With r2SCAN, we obtain for CrPt$_9$Ag$_2$ (P4/mmm, tetragonal) (FM state) a magnetization M of 0.3 Bohr magnetons per atom.
With rVV10, we obtain for C$_5$FeSe$_5$ (C2/c, monoclinic) an atomic volume of 24 A^3/atom.
With r2SCAN, we obtain for IrNiP (P4/nmm, tetragonal) an E$_{form}$ of -0.4 eV atom⁻¹.
Experiment gives unstrained Sr2Nb2O7 ((110) layered perovskite, Cmc21) a band gap of 4.1 eV. With HSE06, we obtain for layered perovskite strontium pyroniobate (Cmc2$_1$, orthorhombic) (uniaxially strained by -3% along [100]) a computed bandgap energy of 4.4 eV.
When unstrained SiSe2 (Ibam) is measured, the volume is 28.28 Å³/atom (diffraction). Calculations on SiSe2 (Ibam) (-1.5% uniaxial strain along [100]) with HSE06+D3 yield an atomic volume of 30 A^3/atom.
Calculations on CdMg$_3$S$_3$Se (Amm2, orthorhombic) with LAK yield an E$_{form}$ of -1.4 eV atom⁻¹.
Calculations on Ca$_3$MgIn$_{16}$ (Pm, monoclinic) with rMS-RPBEl yield a density of states within about 0.4 eV of the Fermi energy of 0.434 states/eV per atom.
Calculations on NaCl-type tin selenide ((111) in-plane biaxial strain of +2.25%) with CHGNet 0.3.0 (machine-learned potential) yield a strain energy of 0.598 meV per atom and an average in-plane stress (σ$_{xx}$ + σ$_{yy}$)/2 (tensile > 0) of 0.118 GPa.
With HSE06, we obtain for Sc$_4$Mn$_2$Fe$_2$Si$_3$Ge (Pm, monoclinic) (+3% biaxial (010) strain at constant perpendicular cell length) a density of states within about 0.4 eV of the Fermi energy of 0.314 states/eV per atom, a spin polarisation of the electronic states near the Fermi level of -47.49 % and a largest atomic spin magnetic moment of 4.050 μ_B.
Calculations on MoPtGe (Pnma) with HSE06 yield an atomic volume of 15 A^3/atom.
Calculations on ScNiGa (P$\bar{6}$2m, hexagonal) (uniaxially strained by -3% along [1$\bar{1}$00]) with PBEsol (remark: doubtful) yield a density of states within about 0.2 eV of the Fermi energy of 0.690 states/eV per atom and a strain energy of 5.231 meV per atom.
As measured, LaFeO3 (orthorhombic perovskite, Pnma) has a saturation moment per atom of 0.0088 μB (single crystal, in a saturating field, weak ferromagnetic moment of canted antiferromagnet, bulk). Calculations on cubic perovskite lanthanum ferrite with PBEsol+U yield a magnetization M of 1.0 Bohr magnetons per atom.